DFT results

crystal, symmetry, case, functional, remark, result, experiment
YSc3InN5, "I4mm, tetragonal", -, PBEsol, -, lattice constant a 3.257 Å; lattice constant c 22.91 Å; density 5.586 g/cm³; mean distance to the nearest neighbour 2.232 Å; shortest distance between two atoms 2.156 Å, -
LaYC2I2, Cm, -, PBE+D3(BJ), -, lattice constant a 7.387 Å; lattice constant b 3.973 Å; lattice constant c 10.57 Å; density 5.423 g/cm³; mean distance to the nearest neighbour 2.301 Å; β of the conventional cell 93.56 °, -
Ga4TeSSe2, "P3m1, trigonal", "I(S) defect, substitution level 1/4", PBE+D3(BJ), -, lattice constant a 3.867 Å; lattice constant c 15.94 Å; mean distance from the doped site to its 3 nearest neighbours 2.810 Å; change in volume per atom 3.274 %, -
Ti2NbCAs2, "P3m1, trigonal", "Mn(Ti) defect (6-fold site), substitution level 1/8", PBEsol, -, lattice constant a 3.279 Å; lattice constant c 9.248 Å; mean distance from the doped site to its 6 nearest neighbours 2.440 Å; change in volume per atom -1.813 %, -
Pd, Fm-3m, "Al substituting for Pd, 1 in 27", r2SCAN, -, lattice constant a 3.905 Å; mean distance from the doped site to its 12 nearest neighbours 2.727 Å; change in volume per atom -0.454 %, -
WSiC2, P63mc, "Ga substituting for Si, 1 in 8", PBEsol, -, lattice constant a 3.116 Å; lattice constant c 11.15 Å; mean distance from the doped site to its 4 nearest neighbours 2.040 Å; change in volume per atom 1.330 %, -
Pb3CdSe2Te2, "C2/m, monoclinic", -, r2SCAN, -, lattice constant a 7.654 Å; lattice constant b 4.423 Å; lattice constant c 14.60 Å; density 7.831 g/cm³; mean distance to the nearest neighbour 3.073 Å; mean distance from Se to its 6 nearest neighbours 3.094 Å, -
ordered AlP0.75As0.25, "P-4m2, tetragonal", "C(P) defect (site 2 of 2), +1.5% biaxial strain in the (001) plane, 1/12 doping", PBE, -, lattice constant a 3.993 Å; lattice constant c 10.72 Å; mean distance from the doped site to its 4 nearest neighbours 2.036 Å; change in volume per atom -2.257 %, -
L10 PdAu, "P4/mmm, tetragonal", -, PBEsol, -, lattice constant a 2.827 Å; lattice constant c 3.977 Å; density 15.86 g/cm³; mean distance to the nearest neighbour 2.819 Å; shortest distance between two atoms 2.819 Å, -
TiGeSi, "C2/c, monoclinic", -, PBE, -, lattice constant a 4.934 Å; lattice constant b 8.468 Å; lattice constant c 4.996 Å; density 5.429 g/cm³; mean distance to the nearest neighbour 2.589 Å; β of the conventional cell 119.4 °, -
MgZnSi2O6, "R3, rhombohedral", "Sb(Si) defect (site 1 of 2), substitution level 1/8", PBEsol, -, lattice constant a 4.851 Å; lattice constant c 13.74 Å; mean distance from the doped site to its 6 nearest neighbours 2.079 Å; change in volume per atom 4.607 %, -
Al4TeSe2S, P3m1, -, PBE+D3(BJ), -, lattice constant a 3.770 Å; lattice constant c 16.35 Å, -
Ga5AlP5As, "P1, triclinic", -, PBEsol, -, lattice constant a 3.862 Å; lattice constant b 6.811 Å; lattice constant c 10.21 Å; density 4.036 g/cm³; mean distance to the nearest neighbour 2.310 Å; mean distance from Al to its 4 nearest neighbours 2.414 Å, -
Sr2GaAl2Ge, Pmm2, -, PBEsol, -, lattice constant a 4.347 Å; lattice constant b 4.704 Å; lattice constant c 7.516 Å, -
InSc2N3, Amm2, "Sn substituting for In (site 1 of 2), 1 in 4", PBEsol, -, lattice constant a 4.562 Å; lattice constant b 3.718 Å; lattice constant c 19.37 Å; mean distance from the doped site to its 5 nearest neighbours 2.163 Å; change in volume per atom 0.073 %, -
KInTe2, "I4/mcm, tetragonal", -, PBEsol, -, lattice constant a 8.561 Å; lattice constant c 7.275 Å; density 5.097 g/cm³; mean distance to the nearest neighbour 3.028 Å; mean distance from In to its 4 nearest neighbours 2.826 Å, "a = 8.52, c = 7.39 Å"
AlVSe4, "I-4, tetragonal", -, PBEsol, -, lattice constant a 5.460 Å; lattice constant c 10.13 Å, -
Mo3VS7Se, "P3m1, trigonal", -, rev-vdW-DF2, -, lattice constant a 3.183 Å; lattice constant c 24.57 Å, -
elemental gallium, "Cmce, orthorhombic", "Cd(Ga) defect, substitution level 1/32", PBEsol, "doubtful: the k-mesh, or the interpolation on it, may be too coarse", lattice constant a 4.404 Å; lattice constant b 7.745 Å; lattice constant c 4.588 Å, -
ordered Ta0.25Nb0.75C, "C2/m, monoclinic", "H(C) defect (next to 4 Nb and 2 Ta), dopant: H, 25%", PBEsol, -, lattice constant a 10.34 Å; lattice constant b 3.137 Å; lattice constant c 5.400 Å; mean distance from the doped site to its 6 nearest neighbours 2.244 Å; change in volume per atom -2.044 %, -
trimolybdenum heptaantimonide, "Im-3m, cubic", "As(Sb) defect (7-fold site), substitution level 1/28", PBE, -, lattice constant a 9.635 Å; mean distance from the doped site to its 7 nearest neighbours 2.879 Å; change in volume per atom -0.751 %, -
Nb3TiO8, Cmmm, -, PBE, -, lattice constant a 6.818 Å; lattice constant b 6.909 Å; lattice constant c 5.947 Å; density 5.390 g/cm³; mean distance to the nearest neighbour 2.011 Å; shortest distance between two atoms 1.964 Å, -
ordered Sn0.125Si0.875, "I-42m, tetragonal", "P(Si) defect (site 1 of 3), substitution level 1/28", r2SCAN, -, lattice constant a 5.598 Å; lattice constant c 10.97 Å; mean distance from the doped site to its 4 nearest neighbours 2.352 Å; change in volume per atom -0.669 %, -
FeCoB, "Fmmm, orthorhombic", -, PBEsol, -, lattice constant a 4.132 Å; lattice constant b 6.942 Å; lattice constant c 7.124 Å; density 8.164 g/cm³; mean distance to the nearest neighbour 2.105 Å; mean distance from Fe to its 15 nearest neighbours 2.445 Å, -
4H-ZnS, P63mc, "In substituting for Zn (site 2 of 2), 25% In", r2SCAN, -, lattice constant a 3.846 Å; lattice constant c 13.53 Å; mean distance from the doped site to its 4 nearest neighbours 2.673 Å; change in volume per atom 10.64 %, -
barium tin tetrafluoride, "P4/nmm, tetragonal", -, r2SCAN+D3(BJ), -, lattice constant a 4.320 Å; lattice constant c 10.81 Å, "a = 4.356 Å (powder, X-ray diffraction)"
PtPdGeSi, Pm, "Au substituting for Pt (site 2 of 2), 1 in 8", PBEsol, -, lattice constant a 5.723 Å; lattice constant b 3.557 Å; lattice constant c 6.085 Å; mean distance from the doped site to its 10 nearest neighbours 2.735 Å; change in volume per atom 0.757 %, -
Li2ZrTeO6, "R3, rhombohedral", "substitutional vanadium impurity at the tellurium site, substitution level 1/4", PBE, -, lattice constant a 5.208 Å; lattice constant c 14.01 Å; mean distance from the doped site to its 6 nearest neighbours 1.917 Å; change in volume per atom -0.701 %, -
α-germanium(II) telluride, -, -, PBE, -, lattice constant a 4.226 Å; lattice constant c 10.93 Å; density 5.903 g/cm³; mean distance to the nearest neighbour 2.851 Å; shortest distance between two atoms 2.851 Å, "a = 4.173, c = 10.691 Å (300 K, diffraction), density 6.14 g/cm³"
ZrVC2, "R-3m, rhombohedral", -, PBEsol, -, lattice constant a 3.113 Å; lattice constant c 15.21 Å; density 6.488 g/cm³; mean distance to the nearest neighbour 2.162 Å; shortest distance between two atoms 2.122 Å, -
FeCoNi, -, "(100)-oriented film, t_film ≈ 12 Å, surface ∥ parent {0001}_hex", LDA, -, lattice constant a 2.406 Å; lattice constant b 4.197 Å; mean distance to the nearest neighbour 2.384 Å; height between the outermost atoms 9.907 Å, -
rock-salt scandium(III) nitride, -, -, PBEsol, -, lattice constant a 4.465 Å; density 4.400 g/cm³; mean distance to the nearest neighbour 2.232 Å; shortest distance between two atoms 2.232 Å, "a = 4.502 Å (rocksalt), density 4.21 g/cm³ (cubic, theoretical (fully dense) density)"